In experiments on AlAsO4 (P3121), the volume is 13.66 Å³/atom (diffraction). When tetragonal AlAsO₄ (space group #109) is calculated with DFT-r2SCAN, the volume is 9.0 Å³/atom. Measurements on MoF3 (rhombohedral VF3 type, R-3c) find an ordered moment of 3 μB (for Mo, approximate, neutron diffraction). When orthorhombic MoF₃ (space group #65) is calculated with r2SCAN+U, the largest atomic moment is 1.74 μB, the magnetisation is 0.00 T and the lead of parallel spins over the best other order is -61 meV per magnetic atom. When Pt4Se3Cl2 (space group P-3m1) is calculated with r2SCAN+rVV10, the energy of formation is -0.42 eV/atom. When Tl3PS3 (space group R3m) is calculated with r2SCAN+rVV10, the shear modulus is 9 GPa and the Young's modulus is 24 GPa. We ran an optimally tuned hybrid with spin-orbit coupling on CdS2O7 (space group P21/c) and found that its calculated band gap is 8.53 eV. We ran HSEsol on monoclinic K₂CuAuCl₆ (space group #12) and found that its calculated band gap is 1.51 eV. We ran r2SCAN+U on monoclinic RbMnF₅ (space group #15) and found that its net moment is 0.00 μB/atom. When monoclinic Ba₂GaGeN (space group #11) is calculated with DFT-r2SCAN, the energy of formation is -0.76 eV/atom. We ran DFT-PBE on Ba2RhCuGe2 (space group P21) and found that its net moment is 0.00 μB/atom. We ran DFT-r2SCAN on Na11Pt2Au7 (space group C2/m) and found that its net moment is 0.00 μB/atom. We ran r2SCAN+U on triclinic Fe₁₁O₁₆ (space group #1) and found that its energy of formation is -1.60 eV/atom. We ran DFT-HSE06 on cubic MgSO₄ (space group #215) and found that its net moment is 0.00 μB/atom.